First-principles data

Q: What does r2SCAN+D3(BJ) give for VNbO4 (space group P21/c) (remark: doubtful: it includes the strain energy of another functional's geometry)?
A: The formation energy per atom is -2.80 eV/atom.

Task: estimate the MACE-MPA-0 (machine-learned potential) result for In2GaPAs2 (space group Imm2).
Answer: lowest Γ-point phonon frequency excluding acoustic modes (imaginary reported as negative) 59.97 1/cm

Task: estimate the DFT-PBEsol result for the (0001) surface of hexagonal Na3Bi (space group P63/mmc) (4.8 Å film).
Answer: surface formation energy 0.28 J/m²

Q: What does DFT-PBEsol give for the (110) surface of Co2Cu2Al (space group Imm2) (6.2 Å film)?
A: The net magnetization is 0.57 μB per atom.

Task: estimate the DFT-PBE result for a neutral v_O center (site 4 of 5) in monoclinic Sc2O3 (30-atom host supercell, O-rich regime).
Answer: formation energy 5.96 eV

Q: What does DFT-PBEsol give for a neutral v_Fe center in FeAs2 (space group Pnnm) (24-atom host supercell, As-rich regime)?
A: The formation energy is 1.32 eV.

Q: What does DFT-PBE give for a W_Nb center in Li2NbAsO6 (space group R3) (site fraction 1/4) (remark: doubtful: the moment doesn't fit the electron count, so bands are partly filled on this k-mesh)?
A: The net spin magnetization integrated over the cell is 0.852 μB and the largest local magnetic moment (spin contribution) is 0.185 μB.

Task: estimate the DFT-PBEsol result for a C_N center (site 2 of 4) in GaAl3N4 (space group Pm) (site fraction 1/16).
Answer: substitution energy E_sub 4.59 eV

Q: What does DFT-PBE give for a slab cut parallel to the (100) plane of NiSi (approximately 8 Å thick)?
A: The lattice constant a is 3.335 Å, the length of lattice vector b is 5.640 Å, the average nearest-neighbor distance is 2.284 Å and the geometric thickness (center to center of the outermost atoms) is 6.856 Å.

Task: estimate the GLLB-SC result for a sheet of PtSTe.
Answer: calculated band gap 1.27 eV

Q: What does DFT-PBE give for a slab cut parallel to the (010) plane of CaF2 (thickness ~8 Å, Br replacing the outermost F atoms)?
A: The average nearest-neighbor distance is 2.372 Å, the geometric thickness (center to center of the outermost atoms) is 8.639 Å and the nearest-neighbor distance between a substituted site and the rest of the film is 2.729 Å.

Q: What does DFT-PBEsol give for the hcp Ru(10-10) surface (11.8 Å thick film) (remark: doubtful: it includes the strain energy of another functional's geometry)?
A: The surface formation energy is 3.37 J/m².

Q: What does WC give for Al2S3 (space group R-3c)?
A: The mean atomic volume is 17.4 Å³/atom.

Task: estimate the DFT (LDA) result for a neutral H_i center in CuO (space group P42/mmc) (32-atom host supercell, O-rich regime) (remark: doubtful: it includes the strain energy of another functional's geometry).
Answer: formation energy -0.10 eV

Task: estimate the SCAN result for the hexagonal MoSi2(0001) surface (8.8 Å thick film).
Answer: work function Φ 4.14 eV
In experiments on MoSi2 (I4/mmm), the work function is 4.73 eV.

Task: estimate the DFT-r2SCAN result for Hg3SeTe2 (space group I-4m2).
Answer: mean atomic volume 33.6 Å³/atom

Task: estimate the DFT-PBEsol result for Ga4AlP5 (space group I-4m2).
Answer: lowest Γ-point phonon frequency excluding acoustic modes (imaginary reported as negative) 74.28 1/cm, average electronic part of the relative permittivity 10.13 and static refractive index n(0) averaged over directions 3.183

Task: estimate the PET-OMat-S (machine-learned potential) result for GaAl4BAs6 (space group Cm).
Answer: formation energy per atom -0.28 eV/atom

Q: What does DFT-PBEsol give for the γ-SnF2(001) surface (8.2 Å thick film)?
A: The electron affinity χ is 2.17 eV.

Task: estimate the PBE+D3(BJ) result for a sheet of WMoS4 (space group Cm) (1 layer).
Answer: formation energy per atom -0.88 eV/atom

Q: What does DFT-r2SCAN give for HfZrTi2O8 (space group Pm)?
A: The calculated band gap is 3.20 eV.

Task: estimate the r2SCAN+rVV10 result for TiVMo2S8 (space group P-1).
Answer: electronic density of states near the Fermi level (within about 0.4 eV) 0.504 states/eV per atom, spin polarization near the Fermi level 4.23 % and largest local magnetic moment (spin contribution) 1.047 μB

Q: What does DFT-PBEsol give for a P_Se center in umangite (Cu3Se2) (doped with 25% phosphorus) (remark: doubtful: the average over energy may be far from the value at the Fermi level itself, and can even change the other way)?
A: The electronic density of states near the Fermi level (within about 0.4 eV) is 0.523 states/eV per atom.

Task: estimate the SevenNet-0 (machine-learned potential) result for a neutral O interstitial in TiN (space group Immm) (under +1% of biaxial strain in the (110) plane, 32-atom cell, N-rich).
Answer: formation energy 1.17 eV

Q: What does r2SCAN+D3(BJ)-ATM give for a neutral P_Sb center in In4PAs2Sb (space group Pmm2) (32-atom host supercell)?
A: The calculated occupied-unoccupied gap is 0.000 eV.

Q: What does DFT-r2SCAN give for Ge2Si2C (space group R3m)?
A: The electronic density of states near the Fermi level (within about 0.4 eV) is 0.124 states/eV per atom.

Task: estimate the PBE0@PBE result for the MgZnO2(11-20) surface (space group R-3m) (4.6 Å thick film).
Answer: calculated Eg^dir 2.639 eV
Measurements on MgZnO2 (alloy, P63mc) find a band gap of 4.5 eV (film).

Task: estimate the DFT (LDA) result for a neutral Va_V center (site 2 of 3) in TaVN2 (space group P3) (36-atom supercell, elemental reference states) (remark: doubtful: it includes the strain energy of another functional's geometry).
Answer: formation energy 5.54 eV

Q: What does PBE+D3(BJ) give for a two-dimensional crystal of bulk Janus 3R-MoSSe (3 ML)?
A: The calculated band gap is 0.33 eV.
As measured, MoSSe (Janus 1H monolayer, P3m1) has an optical gap of 1.75 eV (monolayer, 77 K, photoluminescence).

Task: estimate the DFT-PBE result for GeSi4C (space group P3m1).
Answer: electronic density of states near the Fermi level (within about 0.2 eV) 0.058 states/eV per atom, Voigt–Reuss–Hill shear modulus 68.12 GPa, Hill-averaged Young's modulus 165.6 GPa, elastic modulus C11 182.9 GPa, elastic modulus C12 49.51 GPa and elastic modulus C13 44.05 GPa

Q: What does DFT (LDA) give for the In2Ga3As5(11-20) surface (space group R3m) (6.2 Å thick film)?
A: The electron affinity χ is 4.78 eV.

Task: estimate the DFT-PBEsol result for a neutral Ru-on-Si antisite in inverse Heusler Mn2RuSi (space group F-43m) (32-atom cell) (remark: doubtful).
Answer: average outward displacement of the defect's nearest neighbors 0.059 Å and largest displacement magnitude among host-lattice atoms 0.089 Å